Au3Mn5 (P4/mmm) by GGA-PBEsol (remark: not the ground state) → magnetic moment 2.17 μ_B/atom
Cd4Se2STe (P1), ordered, space group P1, 80% unlike pairs by SCAN → hole eff. mass (directional harmonic avg.) 0.265 m_0
GaCu2Mg (I-4m2) by r²SCAN → cell volume per atom 14.0 A^3/atom
lanthanum scandate (Imma), lattice parameters set to LaYO3 values by HSE → theoretical band gap 5.18 eV [lab value: unstrained LaScO3 (Pnma): band gap 6.0 eV (onset of optical conductivity)]
Pd6CoAl2 (Fmmm) by PBEsol+SOC → magnetic moment 0.25 μ_B/atom
In2Te (Fmm2), strained +3.6% in shear between [100] and [010] by GGA-PBEsol → density of states N(E) averaged over approximately E_F ± 0.2 eV 0.377 states/eV per atom, avg. Fermi velocity v_F 7.753 10⁵ m/s, strain energy E_s 3.361 meV/atom, shear stress 1.004 GPa
LuAgRb2F6 (Fm-3m) by PET-MAD-S 1.6 (machine-learned potential) (remark: without LO-TO splitting) → highest Γ-point phonon frequency 516 cm⁻¹
C11H7N (P21) by SevenNet-l3i5+D3(BJ) (machine-learned potential) (remark: doubtful: it relaxed to a cell whose proportions differ from the given one's by over 8%) → cell volume per atom 10.1 A^3/atom [lab value: volume 10.20 Å³/atom (100 K, diffraction)]
Ga2CuNi3Hf2 (P3m1) by r²SCAN → unit-cell edge length a 4.070 Å, unit cell dimension c 7.957 Å, density 10.71 g/cc, average distance from each atom to its closest neighbor 2.489 Å, shortest Ni–neighbor distance in the first coordination shell 2.406 Å, longest center-to-vertex distance in the Ni coordination polyhedron 2.730 Å
Ti2PtSe6 (C2/m), at 6 GPa by HSE06+D3(BJ) → cell volume per atom 18.8 A^3/atom
NbTi3B4 (R-3m) by GGA-PBEsol → E_form -0.43 eV per atom
K3NaAg2SbBi (Pm), Pm order with 52% unlike pairs by PET-OMat-S (machine-learned potential) (remark: doubtful: a label or description may not fit the structure that was computed) → E_rel (reference: Pm ordering, 48% unlike pairs) 2.346 meV/atom
In3AlN4 (Amm2) by r²SCAN → average electron effective mass 0.12 m_0
cinnabar (mercuric sulfide) (P3_221), at 1 gigapascals by r2SCAN+D3(BJ) → hole eff. mass (directional harmonic avg.) 1.122 m_0
thiourea (CH4N2S) phase VI (Pnma), at 1 GPa by DD-r2SCANH → theoretical band gap 5.73 eV
NiRu3W2 (Cm) by HSE → E_form 0.21 eV per atom
NiRu2Mo (P4/mmm) by r²SCAN → density of states N(E) averaged over approximately E_F ± 0.2 eV 0.617 states/eV per atom, avg. Fermi velocity v_F 4.895 10⁵ m/s, shear modulus (VRH average) 151.5 GPa, modulus of elasticity (Hill average) 388.4 GPa, second-order elastic constant C11 455.3 GPa, second-order elastic constant C12 186.3 GPa
Ag2ZnC2O6 (P-3) by r²SCAN (remark: doubtful: it includes the strain energy of another functional's geometry) → E_form -1.11 eV per atom
Zr5S4Se6 (C2/m) by DFT-LDA (remark: doubtful: it includes the strain energy of another functional's geometry) → E_form -1.58 eV per atom
anatase-type zirconium oxide by DD-r2SCANH → theoretical band gap 6.54 eV [lab value: ZrO2 (phase not stated): band gap 5.8 eV (gate oxide)]
Zr3NbAl2C2 (P-3m1) by rMGGAC → theoretical band gap 0.00 eV
AlRbAsH (P6_3mc) by HSE → bulk elastic modulus 36 GPa
Heusler InAu2Ce by GGA-PBEsol → E_form -0.63 eV per atom
Au3V (Pm-3m) by PBEsol+DMFT → largest paramagnetic-state d-shell local moment at long times 3.334 μ_B, maximum instantaneous local moment of a d shell 3.487 μ_B
AGS (P3m1), uniaxial [11-20] strain of +1.5% by GGA-PBEsol → strain energy E_s 0.798 meV/atom, uniaxial stress (tension positive) 0.970 GPa
cubic potassium cadmium fluoride (Pm-3m) by HSE → E_form -2.54 eV per atom
Sc4RuAu2Ga (R-3m) by GGA-PBEsol → second-order elastic constant C33 202.3 GPa, second-order elastic constant C44 33.80 GPa, Poisson's ratio (Voigt–Reuss–Hill average) 0.347, longitudinal wave velocity of the polycrystalline aggregate 4.450 km s⁻¹, v_t (polycrystal) 2.152 km s⁻¹, Debye temperature derived from elastic moduli 274.7 K
Ge3SSe3Te2 (Cm) by rev-vdW-DF2 → density 5.565 g/cc, average distance from each atom to its closest neighbor 2.559 Å, unit-cell edge length a 14.61 Å, cell length b 3.492 Å, unit cell dimension c 9.002 Å, conventional unit-cell parameter β 105.3 degrees
Cu2SiTe3 (Cm) by WC → theoretical band gap 0.00 eV
VTaHf5C3 (P3m1), at 3 gigapascals by vdW-DF2 → density of states N(E) averaged over approximately E_F ± 0.2 eV 0.620 states/eV per atom, electron spin polarization in an energy window around E_F -7.25 %, highest spin moment of any atom 0.905 μ_B
NiPt2Zr3Ge3 (P3m1), under biaxial strain of -0.5% in the (11-20) plane by r2SCAN+SOC → hole eff. mass (directional harmonic avg.) 0.484 m_0, strain energy E_s 0.799 meV/atom, ⟨σ_∥⟩ (tension positive) -1.383 GPa
HgZnMg4As4 (P3m1), uniaxial [0001] strain of -1.5% by HSE → theoretical E_g (direct) 0.896 eV, median ħω of optical transitions 4.024 eV, strain energy E_s 1.356 meV/atom, uniaxial stress (tension positive) -1.417 GPa